First-principles data

When NbAl3 (Pm-3m) is calculated with SCAN+rVV10, the computed band gap is 0.00 eV. As measured, NbAl3 (phase not stated) has a band gap of 0 eV (metallic, no gap).

When As2OSeS (P1) (-1.6% (010) biaxial strain) is calculated with DFT-LDA (remark: doubtful: it relaxed to a cell whose proportions differ from the given one's by over 8%), the atomic volume is 18.4 A^3/atom.

When Ir3Si (I4/mcm) is calculated with HSE, the computed band gap is 0.00 eV.

When Na2PdO2 (Cmc21) is calculated with GGA-PBEsol (remark: without LO-TO splitting), the highest Γ-point phonon frequency is 533 cm^-1.

When Mg2PtO4 (Cmmm) is calculated with MACE-MPA-0 (machine-learned potential), the polycrystalline shear modulus in the Voigt-Reuss-Hill approximation is 54.92 GPa, the Young's modulus (Voigt–Reuss–Hill average) is 141.1 GPa, the ν_VRH is 0.284, the polycrystalline longitudinal sound velocity is 5.362 km s⁻¹, the vt (polycrystal) is 2.943 km s⁻¹ and the elastic Debye temperature θD is 432.6 K.

We ran HSE on Ge3SSe2 (C2/c) and found that its E_f is -0.14 eV/atom.

We ran PBEsol+SOC on MnNiPdSe6 (P312) (remark: not the ground state) and found that its density of states within about 0.2 eV of the Fermi energy is 0.422 states/eV per atom, its largest local magnetic moment (spin contribution) is 2.881 μ_B and its maximum absolute site-resolved orbital moment m_orb is 0.034 μ_B.

When Sc2SiGeO7 (Cm) (-0.75% (001) biaxial strain) is calculated with r²SCAN, the atomic volume is 11.9 A^3/atom.

We ran r²SCAN on chalcopyrite CuGaSe2 and found that its cell length a is 5.611 Å, its length of lattice vector c is 11.10 Å, its calculated density is 5.534 g/cc, its mean nearest-neighbour distance is 2.415 Å and its average distance between Ga and its 4 nearest neighbours is 2.433 Å. Experimentally, it has a = 5.61 Å (298 K) and a density of 5.56 g/cm³ (chalcopyrite).

We ran GGA-PBEsol on SnSi5 (P3m1) and found that its incompressibility is 79 GPa.

When ZrPtAg (I4mm) (constrained to the TiPtAg lattice) is calculated with HISS, the computed band gap is 0.00 eV.

We ran r2SCAN+D3(BJ) on ordered SiS0.5Se1.5 (Cm) and found that its E_f is -0.57 eV/atom.

We ran v2-sregTM on SnGe2 (P-3m1) and found that its density of states within about 0.2 eV of the Fermi energy is 0.040 states/eV per atom.

We ran DFT-LDA on SbAl2B2As5 (R3m) and found that its computed band gap is 0.00 eV.

When In2Al3P2Sb3 (R3m) is calculated with GGA-PBEsol (remark: without LO-TO splitting), the highest Γ-point phonon frequency is 423 cm^-1.

When L10 NiFe (shear strain of +2.4% between the [001] and [100] directions) is calculated with HSE (remark: doubtful: it relaxed to a cell whose proportions differ from the given one's by over 8%; without LO-TO splitting), the highest Γ-point phonon frequency is 260 cm^-1.

When cristobalite-type BAsO4 (I-4) (+2.4% (110) biaxial strain) is calculated with DFT-LDA, the atomic volume is 11.0 A^3/atom. As measured, unstrained BAsO4 (I-4) has a volume of 11.26 Å³/atom (diffraction).

We ran PET-MAD-S 1.6 (machine-learned potential) on Nb6Cd3Ag (Amm2) and found that its polycrystalline shear modulus in the Voigt-Reuss-Hill approximation is 42.44 GPa, its Young's modulus (Voigt–Reuss–Hill average) is 113.8 GPa, its highest Γ-point phonon frequency of the simulation cell is 216.9 cm^-1, its ν_VRH is 0.341, its polycrystalline longitudinal sound velocity is 4.450 km s⁻¹ and its vt (polycrystal) is 2.186 km s⁻¹.

When SrYZn (P4/nmm) is calculated with r²SCAN, the E_f is -0.14 eV/atom.

We ran PBEsol+DMFT on MgAg2TiS4 (I-4) and found that its maximum long-time d-shell magnetic moment in the paramagnetic phase is 0.000 μ_B and its largest unscreened (instantaneous) d-shell local moment is 1.474 μ_B.

We ran HSE on Ba2LiAuAs2 (P-6m2) (-2% (10-10) biaxial strain) and found that its atomic volume is 26.5 A^3/atom.

When Rb2NbSeBr3Cl2 (Fmm2) is calculated with DFT-LDA, the E_f is -1.59 eV/atom.

We ran HSE on Ag2HgSiSe4 (Pmn2_1) (constrained to the Ag2HgSiS4 lattice) and found that its computed band gap is 1.40 eV.

We ran GGA-PBEsol on TiCuZnCd (Pmmm) and found that its lowest Γ-point phonon frequency excluding acoustic modes (imaginary reported as negative) is 50.15 cm^-1.

When BeZn3Se3Te (P3m1) is calculated with DD-RSH-CAM, the computed band gap is 2.17 eV.

We ran HSE on TiNb7 (P4/mmm) and found that its computed band gap is 0.00 eV. When Nb0.875Ti0.125 (alloy, Im-3m) is measured, the band gap is 0 eV (a metal, no gap).

When HfTiN2O (I4mm) (-1.6% (110) biaxial strain) is calculated with r²SCAN, the out-of-plane strain normal to (110) is 0.865 %.

We ran r²SCAN on Ga2SnTe4 (C2/m) (constrained to the Ga2GeTe4 lattice) (remark: doubtful: this method may have relaxed the cell to another structure than the given one; without LO-TO splitting) and found that its highest Γ-point phonon frequency is 231 cm^-1.

We ran r²SCAN on MgZnSeS (P1) (+2.4% biaxial (001) strain at constant perpendicular cell length) and found that its strain energy is 10.47 meV atom⁻¹ and its mean in-plane stress (negative in compression) is 3.001 GPa.

When La5Ag (P4/mmm) (+1% (110) biaxial strain) is calculated with PET-OMat-S (machine-learned potential), the atomic volume is 34.2 A^3/atom.

We ran rVV10 on Sb4S5 (P2_1) (remark: without LO-TO splitting) and found that its highest Γ-point phonon frequency is 322 cm^-1.

We ran GGA-PBEsol on BaAs2P (C2/m) and found that its elastic Debye temperature θD is 239.0 K.